First-principles data

| Formula | Space group | Case | experiment | Functional | Result |
|---|---|---|---|---|---|
| FeY3O6 | Cmc21, orthorhombic | - | - | DFT (r2SCAN) | V/N 13 Å³/atom |
| NaPd2AlO6 | C2/m | - | - | r2SCAN+rVV10 | modulus of elasticity in shear 44 GPa |
| Co2La2As | R-3m, rhombohedral | - | - | DFT (PBE) | V/N 23 Å³/atom |
| Ba2CoSbO6 | C2/c | - | - | PBE+U | maximum local magnetic moment 2.83 μ_B; saturation magnetisation μ_0M_s 0.00 T; ferromagnetic stabilization energy relative to the lowest competing magnetic order -73 meV per magnetic atom |
| Fe2Ag3O5 | C2/m, monoclinic | - | - | r2SCAN+U | ΔH_f -1.0 eV atom⁻¹ |
| Na3PSe4 | P-421c | - | - | G0W0 with the Bethe-Salpeter equation (from r2SCAN) | calculated optical bandgap at the G0W0/BSE level 2.69 eV; lowest zero-momentum exciton energy E_X (G0W0/BSE) 2.69 eV; calculated binding energy of the exciton associated with the optical gap 0.29 eV |
| NiRb2Br6 | Fm-3m, cubic | - | - | hybrid DFT (HSE06) | calculated direct band gap 0.89 eV |
| double perovskite GaAgCs2Br6 | - | - | - | HSEsol | calculated direct band gap 1.04 eV; calculated density 5.01 g cm⁻³; E_hull (compound itself excluded from the hull) 63 meV/atom |
| As2O3 | P42/mbc | - | As2O3 (P21/c): volume 15.30 Å³/atom (diffraction) | DFT (PBE) | V/N 14 Å³/atom |
| Pt3Ga | P4/mmm | - | Pt3Ga (Pm-3m): formation enthalpy -165 kJ/mol, or -0.428 eV/atom (powder, direct synthesis calorimetry at 1373 K) | DFT (r2SCAN) | ΔH_f -0.4 eV atom⁻¹ |
| BeGa2O4 | Fd-3m | - | - | DFT (PBE) | calculated direct band gap 3.72 eV |
| BaNaSb | P-62m, hexagonal | - | - | DFT (PBE) | net spin moment 0.0 μB/atom |
| Mn2Ti Laves phase | - | - | volume 13.27 Å³/atom (diffraction) | DFT (PBEsol) | V/N 12 Å³/atom |
| RaBaZrPoO6 | R3 | - | - | hybrid DFT (HSE06) | calculated direct band gap 3.91 eV; calculated density 7.88 g cm⁻³; E_hull (compound itself excluded from the hull) 27 meV/atom |
| KInO2 | I-42d | compare: structure | - | PBEsol against the same structure | PBEsol total energy minus that of the lower structure in the attempt's report 99 meV/atom |
| CdSrO2 | R-3m, rhombohedral | - | - | DFT (r2SCAN) | V/N 15 Å³/atom |